Calculated properties

According to B3LYP, NaCl-type AgCl has a calculated band gap of 2.73 eV. When it is measured, the band gap is 3.25 eV (rock salt, indirect).
According to PBEsol, Fe2PtNi (space group Pmmm, #47) has a density of 12.47 g/cm³, a mean distance to the nearest neighbour of 2.481 Å, a lattice constant a of 2.613 Å, a lattice constant b of 3.614 Å, a lattice constant c of 5.151 Å and a mean distance from the Ni site to its 12 nearest neighbours of 2.554 Å.
According to PBE, NbAs (space group I4_1md, #109) (remark: doubtful) has an elastic constant C44 of 61.23 GPa, a Poisson's ratio (Hill average) of 0.302, a longitudinal speed of sound in a polycrystal of 5.745 km/s, a transverse speed of sound in a polycrystal of 3.062 km/s and an elastic Debye temperature of 390.5 K. Measurements on NbAs (I41md) find a Debye temperature of 450 K (Weyl semimetal phase, single crystal, calorimetric, thermal relaxation calorimetry).
At the PBE level, ZrTiNbN3 (space group I4mm, #107) (+1% equibiaxial strain in (001)) shows a lattice constant a of 3.168 Å, a lattice constant c of 13.27 Å, a density of 6.832 g/cm³, a mean distance to the nearest neighbour of 2.146 Å, a shortest distance from Nb to its first shell of neighbours of 2.129 Å and a longest distance from Nb to its first shell of neighbours of 2.342 Å.
According to PBE, MgMnGe (space group P4/nmm, #129) (-2.25% [001] uniaxial strain, lateral dimensions fixed) has a magnetic moment of 0.68 μB per atom.
At the PBE+D3(BJ) level, ordered PtS0.5Se1.5 (space group P3m1, #156) shows a volume of 19.1 Å³ per atom.
According to LDA, C14 TaMn2 (-1.6% equibiaxial strain in (0001)) has a density of states within about 0.4 eV of the Fermi level of 1.388 states/eV per atom.
At the AM05 level, YAlN2 (space group R-3m, #166) shows a formation energy of -1.50 eV per atom.